Calculated properties

- anti-Ruddlesden-Popper Sr4P2O in I4/mmm: SevenNet-0 (machine-learned potential) VRH shear modulus G 26.30 GPa, VRH Young's modulus 67.20 GPa, second-order elastic constant C11 83.99 GPa, second-order elastic constant C12 28.16 GPa, second-order elastic constant C13 33.16 GPa, second-order elastic constant C33 98.70 GPa
- orthorhombic Sn₂GeSiO₈ in Pmmm, shear strain of +1.5% between the [010] and [100] directions: PBEsol hole effective mass (harmonic mean over directions) 1.643 m_e, strain energy per atom 0.957 meV per atom, shear stress σ_s 1.962 GPa
- triclinic SnSiGeO₆ in P1, biaxially strained by -1.5% in the (001) plane: r2SCAN average electron effective mass 0.47 m_e
- pucherite (bismuth vanadate): PBE lattice parameter a 5.078 Å, b-axis length 12.09 Å, lattice parameter c 5.389 Å, density 6.506 g/cm³, avg. NN distance r_NN 1.832 Å [experiment: a = 5.06, b = 12.02, c = 5.332 Å (diffraction, on the paper's own axes), density = 6.63 g/cm³ (pucherite, calculated from unit cell, X-ray)]
- hexagonal close-packed ruthenium: LDA density of states N(E) averaged over approximately E_F ± 0.2 eV 0.778 states/eV per atom, average Fermi velocity 6.707 10⁵ m/s
- purple plague (AuAl₂) in Fm-3m: r2SCAN bulk modulus B_0 119 GPa
- CdZnSSe in Pmm2: MACE-MPA-0 (machine-learned potential) VRH shear modulus G 19.63 GPa, VRH Young's modulus 52.31 GPa, ν_H 0.333, isotropic aggregate V_P 4.027 km/s, isotropic aggregate V_S 2.016 km/s, Debye temperature from elastic wave velocities 230.8 K
- tetragonal MnCoErSi₂ in I-4m2: PBEsol (remark: not the ground state) density 7.670 g/cm³, avg. NN distance r_NN 2.427 Å, lattice parameter a 3.864 Å, lattice parameter c 9.780 Å, average distance from the Er site to its 18 nearest neighbors 3.123 Å
- CaCd3Zn2O6 in P3m1: PBE E_f -1.41 eV/atom
- hexagonal ZnTi₄GeC₂ in P-6m2, biaxially strained by +2% in the (10-10) plane: PET-MAD-S 1.6 (machine-learned potential) volume 13.8 Å³/atom
- rhombohedral ordered AlP₀.₅Sb₀.₅ in R3m, shear strain of +2.4% between the [1-100] and [11-20] directions: PBEsol (remark: doubtful) average electron effective mass 0.16 m_e
- tetragonal SnHfSr₂O₆ in I4/m: PBE volume 13.8 Å³/atom
- rhombohedral ordered In₀.₅Al₁.₅O₃ in R-3: HSE06 calculated VBM–CBM gap 5.23 eV
- trigonal ordered In₀.₇₅Ga₀.₂₅Se in P3m1: r2SCAN+D3(BJ) calculated minimum direct band gap 0.805 eV
- α-Sr₃P₂O₈, uniaxial strain ε = +1% along [11-20]: LAK hole effective mass (harmonic mean over directions) 2.171 m_e, strain energy per atom 0.575 meV per atom, σ (uniaxial, tension positive) 1.207 GPa
- monoclinic ordered Hf₀.₅Zr₀.₅O₂ in P2₁, lattice parameters set to HfTiO₄ values: HSE06 calculated minimum direct band gap 5.935 eV